DFT results

DFT (LDA) gives MoSSe [P-6m2] (-2.4% uniaxial strain along [1-100], other dimensions held) (remark: without LO-TO splitting) an ω<sub>max</sub>(Γ) of 470 cm⁻¹. In the lab, MoSSe (Janus 2H-type monolayer, P3m1) shows a highest zone-centre phonon of 444 cm⁻¹ (monolayer, 10 K, Raman).
DFT-PBE predicts that Sr2NF [R-3m] has a lowest zone-center optical phonon frequency (negative if imaginary) of 101.9 cm⁻¹, a one-third of the trace of the high-frequency dielectric tensor of 4.659 and an isotropically averaged refractive index n(λ → ∞) of 2.159.
optB88-vdW gives CsRbPdHgI<sub>6</sub> [P4<sub>2</sub>/mmc] (remark: doubtful: it includes the strain energy of another functional's geometry) a ΔE vs. I-4m2 order of -0.324 meV/atom.
optB88-vdW predicts that RuPt [P-6m2] (+3% biaxial strain in the (11-20) plane, other dimensions held) has an electronic density of states near the Fermi level (within about 0.2 eV) of 1.649 states/eV per atom, a Fermi velocity averaged over the Fermi surface of 3.182 10⁵ m/s, an elastic strain energy of 47.78 meV/atom and a mean in-plane stress σ<sub>∥</sub> (positive = tensile) of 15.61 GPa.
DFT-PBE predicts that AuHg [P6<sub>3</sub>/mmc] has a K<sub>0</sub> of 63 GPa.
MACE-MPA-0 (machine-learned potential) predicts that LiAg<sub>2</sub> [Fd-3m] has a volume per atom of 20 Å^3/atom.
DFT (LDA) gives ordered Zn<sub>0.5</sub>Cd<sub>0.5</sub>Se<sub>0.25</sub>Te<sub>0.75</sub> [R3m] (under biaxial strain of -3.6% in the (0001) plane) (remark: doubtful: the gap is so narrow that the bands may be crossed or inverted) a computed band gap E<sub>g</sub> of 0.1 eV.
DFT-PBE predicts that ferroelectric LiNbO3 [R3c] has an ε<sub>s</sub> of 37. Measurements on LiNbO3 (R3c) find a static permittivity of 28 (single crystal, 298 K, component along modulating field).